Calculated properties

Q: What does r2SCAN+U give for Fe₂SrO₄ (No. 4)?
A: The volume per atom is 14.9 Å3/atom.
Experiment gives Fe2SrO4 (P21/c) a volume of 14.32 Å³/atom (diffraction).

Task: estimate the r2SCAN+rVV10 result for BiScIrO6 (P321).
Answer: volume per atom 12.7 Å3/atom

Task: estimate the r2SCAN result for CoMo₈W₇ (No. 221).
Answer: volume per atom 15.6 Å3/atom

Task: estimate the r2SCAN result for Fe2Ni2Ir (P2/m).
Answer: volume per atom 12.0 Å3/atom

Task: estimate the r2SCAN result for Pd₃B₂ (No. 14).
Answer: volume per atom 12.1 Å3/atom

Q: What does r2SCAN+rVV10 give for Pb₂F₃ (No. 147)?
A: The volume per atom is 18.8 Å3/atom.

Task: estimate the r2SCAN+U result for Li2ZnF4 (Fd-3m).
Answer: volume per atom 10.1 Å3/atom

Q: What does r2SCAN give for FeGaAl2 (P42/mnm)?
A: The volume per atom is 15.3 Å3/atom.